Calculated properties

DyPtBi (F-43m) by DFT (PBE) => Θ_D (elastic) 177.8 K
Ga4 In1 N3 Sb2 (#8) by DFT (PBE) => volume 19.9 Å^3/atom
cubic SrTiO3, (110) in-plane biaxial strain of +1.6% by GW (G₀W₀@PBE) => theoretical minimum direct band gap 3.473 eV [experiment: unstrained SrTiO3 (cubic perovskite, Pm-3m): smallest direct gap 3.77 eV (single crystal, 300 K, spectroscopic ellipsometry)]
TiMoN2 (P-6), +4.5% biaxial strain in the (0001) plane by optB88-vdW => density of states N(E) averaged over approximately E_F ± 0.4 eV 0.219 states/eV per atom
Ti-Ta-Nb-Co compound TiTaNbCo9 (#99) by DFT (PBEsol) (remark: doubtful: it includes the strain energy of another functional's geometry) => ΔE_f -0.22 eV atom⁻¹
Mn3SnAs (manganese tin arsenide) (#166) by r2SCAN meta-GGA (remark: not the ground state) => density of states N(E) averaged over approximately E_F ± 0.4 eV 0.684 states/eV per atom, maximum atom-resolved spin moment 3.226 μB
SnPt2Te6 (tin platinum telluride) (#164) by optB88-vdW (remark: doubtful: it includes the strain energy of another functional's geometry) => ΔE_f -0.18 eV atom⁻¹
Ga3AlP2As2 (Amm2) by DFT (PBE) => theoretical minimum direct band gap 1.025 eV
WMo3S8 (tungsten molybdenum sulfide) (#44), strained +1.8% in shear between [100] and [001] by PBE+D3(BJ) (remark: doubtful) => m_e* 0.58 m0
Bi1 Cl1 Te1 (#186) by PBE+D3(BJ) (remark: doubtful) => static ε_r 23.9
monoclinic ZrO2, uniaxially strained by -1.5% along [010] by DFT (PBEsol) => maximum first-shell Zr–neighbour separation r_max 2.251 Å, average lateral strain 0.720 %
Br1 Cd1 Cs1 I2 (#69) by DFT (PBEsol) => volume 37.8 Å^3/atom